Simulation summary

SevenNet-l3i5+D3(BJ) (machine-learned potential) gives orthorhombic indium gallium selenide InGaSe2 [Imm2] a shear modulus (Hill average) of 12.14 GPa, a Young's modulus (Hill average) of 31.89 GPa and a Poisson's ratio (Hill average) of 0.313.

r2SCAN+rVV10 gives a neutral vacancy on the Se sublattice (V_Se) (4-fold site) in monoclinic thallium copper hafnium selenide Tl2Cu2HfSe4 [C2/m] (27-atom cell, chemical potentials of the pure elements) (remark: doubtful: it includes the strain energy of another functional's geometry) a formation energy of 2.65 eV.

DFT (PBEsol) predicts that rock-salt indium monoarsenide has a density of states within about 0.4 eV of the Fermi level of 0.554 states/eV per atom.

HSE06 hybrid DFT gives a (110) film of MgPdAuZn (about 13 Å thick, with Pt for the outermost Au) a work function of 4.23 eV.

DFT (PBEsol) predicts that a (110)-oriented monoclinic intermetallic Au2CuSn4 surface [C2/m] (11.6-Å-thick slab) has a surface energy of 0.81 J/m².

DFT (PBEsol) gives Si at the N position (Si_N) (next to 3 Ga and 3 In) in trigonal scandium indium gallium nitride ScInGaN3 [P-3m1] (1 out of 24) (remark: doubtful) a net spin moment of the cell of 0.123 μB and a largest spin moment on one atom of 0.026 μB.

r2SCAN+D3(BJ) predicts that Sb substituting for Te (site 2 of 2) in Cd2Hg2SeTe3 [Amm2] (1 in 12) has a calculated gap between filled and empty levels of 0.000 eV.

HSE12+SOC predicts that PdNi2B [Cmcm] (remark: doubtful: it relaxed to a cell whose proportions differ from the given one's by over 8%) has a volume of 10.2 Å³ per atom.

r2SCAN-L gives rhombohedral scandium sesquioxide [R-3c] a volume of 11.7 Å³ per atom. In experiments on Sc2O3 (Ia-3), the volume is 11.96 Å³/atom (diffraction).

r2SCAN-L gives a (010)-oriented orthorhombic lead tin sulfide PbSnS2 surface [Pmmn] (5.8-Å-thick slab) an ionization potential of 4.31 eV.

r2SCAN meta-GGA predicts that a neutral vacancy on the Pt sublattice (V_Pt) (site 1 of 5) in monoclinic intermetallic Pt5Ag7 [Pm] (36-atom supercell) has a mean outward shift of the defect site's first shell of neighbours of -0.040 Å and a largest shift of a host atom of 0.099 Å.

HISS predicts that orthorhombic tin zinc oxide Sn3ZnO4 [Amm2] (remark: doubtful) has a mean electron effective mass of 0.48 electron masses.

r2SCAN meta-GGA gives monoclinic Sc4Te5Se [C2] a formation energy of -1.49 eV per atom.

DFT-LDA predicts that a neutral vacancy on the O sublattice (V_O) (next to 2 Ca and 2 Sn) in monoclinic calcium metastannate [P2_1/c] (40-atom supercell) has a calculated widest gap near the Fermi level of 1.518 eV and a calculated gap between filled and empty levels of 1.518 eV. In experiments on undoped CaSnO3 (Pnma), the optical gap is 4.44 eV (at an unstated temperature).

SevenNet-0+D3(BJ) (machine-learned potential) predicts that triclinic Cu4Ge2SeS5 [P1] has a bulk modulus of 77 GPa.

r2SCAN meta-GGA predicts that a neutral C-on-N antisite in Ta6CN2 [P-3m1] (36-atom cell, from the pure elements) has a formation energy of 0.34 eV.

TASK predicts that the (100) surface of Pt2AgGa2 [P4/mbm] (3.7 Å film) has a density of states within about 0.2 eV of the Fermi level of 0.409 states/eV per atom.

r2SCAN meta-GGA gives a (110) film of Sr2MgZn (about 14 Å thick (on the ordered crystal's own axes), with Cd for the outermost Zn) a calculated band gap of 0.00 eV.

optPBE-vdW predicts that YbCd2 [P63/mmc] has a density of states within about 0.4 eV of the Fermi level of 0.490 states/eV per atom.

HSE06 hybrid DFT gives a (100) thin film of intermetallic NbMo2Al8 (~14 Å thick, indexed on the ordered crystal's axes, outermost Al replaced by Co) a net magnetic moment of 0.09 μB per atom.

DFT (PBEsol) gives ErPt [Pnma] a volume of 21.3 Å³ per atom.

r2SCAN meta-GGA predicts that a neutral vacancy on the P sublattice (V_P) in trigonal BaScP2O8 [P-3m1] (36-atom supercell) has a mean outward shift of the defect site's first shell of neighbours of -0.271 Å and a largest shift of a host atom of 0.644 Å.

WC gives a neutral Pt vacancy (8-fold site) in Mg5Pt3 [P-1] (32-atom cell) a density of states within about 0.4 eV of the Fermi level of 0.343 states/eV per atom.

DFT-LDA predicts that a (100) thin film of Zn2Ge3O8 (~10 Å thick, indexed on the ordered crystal's axes) has a calculated band gap of 2.53 eV.